Computed values

With PBEsol, we obtain for tetragonal Cu2CaGeTe4 (No. 121) (-2.4% biaxial strain in the (100) plane, other dimensions held) a strain energy per atom of 10.44 meV per atom and an average in-plane stress (σ_xx + σ_yy)/2 (tensile > 0) of -2.463 GPa.

With r2SCAN, we obtain for orthorhombic SrCaMn4P4 (No. 65) (remark: doubtful: it relaxed to a cell whose proportions differ from the given one's by over 8%) an electronic density of states near the Fermi level (within about 0.4 eV) of 0.504 states/eV per atom, a spin polarization ratio near the Fermi energy of -21.77 %, a highest Gamma-point phonon wavenumber of the calculated cell of 383.7 cm⁻¹ and a largest local spin magnetic moment μ_spin of 2.115 Bohr magnetons.

Calculations on orthorhombic Ti6O (No. 65) with r2SCAN yield a formation energy from the elements of -0.88 eV atom⁻¹.

With HSE06, we obtain for tetragonal CdZrZn (No. 129) a mean atomic volume of 19.8 Å3/atom.

Experiment gives InS (orthorhombic, Pnnm) a band gap of 1.9 eV. With HSE06+D3(BJ), we obtain for InS (I4/mmm) a calculated electronic band gap of 0.61 eV.

As measured, K2ThCu2S4 (C2/m) at ambient pressure has a band gap of 2.17 eV (optical measurement). Calculations on monoclinic K2ThCu2S4 (No. 12) (at 4.5 GPa) with HSE06 yield a calculated direct band gap of 1.881 eV.

Calculations on tetragonal Na2TeBr4I2 (No. 87) with MACE-MPA-0 (machine-learned potential) yield a formation energy from the elements of -0.97 eV atom⁻¹.

Calculations on tetragonal Ta2NbPd (No. 123) with HSE06 yield an electronic density of states near the Fermi level (within about 0.2 eV) of 0.729 states/eV per atom and a ⟨v_F⟩ of 4.444 10⁵ m/s.

With HSE06, we obtain for BaAu2SiTe3Se (P1) (+1.6% uniaxial strain along [100]) a frequency of the lowest Γ-point optical mode (negative values denote imaginary frequencies) of 21.77 cm⁻¹.

Calculations on chalcopyrite ZnSiAs2 with r2SCAN yield a mean atomic volume of 21.5 Å3/atom.

With PET-MAD-S 1.6 (machine-learned potential), we obtain for trigonal GeSi5C6 (No. 157) a formation energy from the elements of -0.21 eV atom⁻¹.

With RPA@r2SCAN, we obtain for orthorhombic MoRh2 (No. 71) a formation energy from the elements of -0.17 eV atom⁻¹.

With PBEsol, we obtain for monoclinic Ba2HgO2Br2 (No. 12) (-1.2% uniaxial strain along [001]) a calculated direct band gap of 3.701 eV.

Calculations on cubic ordered CaTe0.25Se0.75 (No. 221) with AM05 yield a mean atomic volume of 27.0 Å3/atom.

Calculations on orthorhombic In2B4N3P3 (No. 21) with r2SCAN yield a mean atomic volume of 11.8 Å3/atom.

Experimentally, unstrained As (grey metallic (rhombohedral), R-3m) has a density of 5.72 g/cm³. Experimentally, unstrained As (trigonal, R-3m) has a = 3.76, c = 10.548 Å. With r2SCAN+D3(BJ), we obtain for gray As (-1% uniaxial strain along [11-20]) a unit-cell edge length a of 3.756 Å, a lattice constant c of 10.69 Å, a theoretical density of 5.753 g/cm^3, a ⟨d_NN⟩ of 2.504 Å, a shortest bond length from As to its first coordination sphere of 2.504 Å and a longest As bond length in the first coordination shell of 2.519 Å.